DFT results

- PbLu6Bi9Te24 [No. 160]: r²SCAN bulk modulus B0 20 GPa
- K4Ba10CuNb15O50 [No. 10]: r²SCAN bulk modulus B0 100 GPa
- NaTa10Nb4W7Bi2 [P4/mmm]: r²SCAN bulk modulus B0 143 GPa
- Zr3GaBiN2 [No. 11]: r²SCAN bulk modulus B0 128 GPa
- TaNbSb [No. 129]: r²SCAN bulk modulus B0 48 GPa
- Rh2Pd2HgGa3 [No. 123]: r²SCAN bulk modulus B0 161 GPa
- CdAl3PbAs5 [No. 1]: r2SCAN+rVV10 bulk modulus B0 66 GPa
- Ni3Ge2 [No. 51]: PBEsol bulk modulus B0 180 GPa
- GdAgCd10O8S4 [No. 1]: r²SCAN bulk modulus B0 82 GPa
- CuAl2PN4 [No. 26]: r²SCAN bulk modulus B0 216 GPa
- Y3Pd6Al2 [No. 229]: r²SCAN bulk modulus B0 106 GPa
- Sc3Mn4Fe14In4Sn14 [No. 38]: r²SCAN bulk modulus B0 98 GPa
- Mn4AlB5 [No. 63]: r²SCAN bulk modulus B0 161 GPa
- Sc2CoGa [No. 123]: r²SCAN bulk modulus B0 93 GPa
- SrSi2S5 [No. 167]: r²SCAN bulk modulus B0 37 GPa
- Mo5Ge3 [No. 140]: r²SCAN bulk modulus B0 231 GPa
- Ba6Sn7S20 [No. 15]: r2SCAN+rVV10 bulk modulus B0 36 GPa
- β-SbO2 [C2/c]: r2SCAN+rVV10 bulk modulus B0 109 GPa; vs experiment: bulk modulus = 105 GPa (powder, 296 K, synchrotron XRD in a diamond anvil cell)
- YBi3O6 [No. 206]: r2SCAN+U bulk modulus B0 129 GPa
- omeiite (OsAs2) [Pnnm]: r²SCAN bulk modulus B0 181 GPa
- SrO3 [No. 41]: r²SCAN bulk modulus B0 65 GPa
- Ba3Lu2O6 [I4/mmm]: r²SCAN bulk modulus B0 97 GPa
- ZrGeTe [No. 129]: r2SCAN+rVV10 bulk modulus B0 51 GPa
- NaLaO(SO4) [P21/c]: r²SCAN bulk modulus B0 74 GPa
- SrAu2F8 [P2/c]: r2SCAN+rVV10 bulk modulus B0 33 GPa
- TbGa3 [No. 194]: r²SCAN bulk modulus B0 79 GPa
- Pt2ThO4 [No. 88]: r²SCAN bulk modulus B0 203 GPa
- Ta4PtZn2 [No. 191]: r²SCAN bulk modulus B0 209 GPa
- CoAl3O6 [No. 148]: r²SCAN bulk modulus B0 260 GPa
- ordered Mg0.5Zn0.5As [No. 29]: r2SCAN+rVV10 bulk modulus B0 62 GPa
- ZrNbCoNiSi2 [No. 31]: r²SCAN bulk modulus B0 202 GPa
- Mg6Ni16As7 [Fm-3m]: r²SCAN bulk modulus B0 151 GPa